Computed values

MgCdHgS3 [P3m1]; GGA-PBEsol (remark: without LO-TO splitting); highest zone-center phonon: 349 cm-1
monoclinic ordered SnS1.75Se0.25 [No. 6]; SevenNet-l3i5+D3(BJ) (machine-learned potential) (remark: without LO-TO splitting); highest zone-center phonon: 331 cm-1
NbS2 (niobium disulfide), two-dimensional crystal, strained +1.5% along both in-plane axes; GFN1-xTB (tight binding) (remark: without LO-TO splitting); highest zone-center phonon: 329 cm-1
orthorhombic Co1 Cu1 Ta1 [No. 74]; PET-OMat-S (machine-learned potential) (remark: without LO-TO splitting); highest zone-center phonon: 375 cm-1
tetragonal CdSO4 (cadmium sulfate) [No. 82]; GGA-PBEsol (remark: without LO-TO splitting); highest zone-center phonon: 1050 cm-1
wurtzite GaN [P63mc], +3% biaxial strain in the (11-20) plane, other dimensions held; GFN1-xTB (tight binding) (remark: without LO-TO splitting); highest zone-center phonon: 417 cm-1 [measured: unstrained GaN (P63mc): highest zone-centre phonon 692 cm⁻¹ (300 K, inelastic x-ray scattering)]
CsRbBr2 [P-3m1]; r²SCAN (remark: without LO-TO splitting); highest zone-center phonon: 90 cm-1
tetragonal GeSe2 (germanium diselenide) [No. 122], uniaxial [001] strain of +4.5%; PET-OMat-S (machine-learned potential) (remark: without LO-TO splitting); highest zone-center phonon: 277 cm-1
rhombohedral Co1 Ge1 Mg2 O4 [No. 160]; SevenNet-l3i5 (machine-learned potential) (remark: without LO-TO splitting); highest zone-center phonon: 610 cm-1
trigonal Al5 As3 Ga1 P3 [No. 156], under biaxial strain of +2% in the (0001) plane, other dimensions fixed; GGA-PBEsol (remark: without LO-TO splitting); highest zone-center phonon: 440 cm-1
rock-salt InN [Fm-3m]; LDA (remark: without LO-TO splitting); highest zone-center phonon: 287 cm-1 [measured: InN (F-43m): highest zone-centre phonon 457 cm⁻¹ (film, Raman scattering)]
monoclinic Co1 Fe7 [No. 10]; MACE-MPA-0 (machine-learned potential) (remark: without LO-TO splitting); highest zone-center phonon: 272 cm-1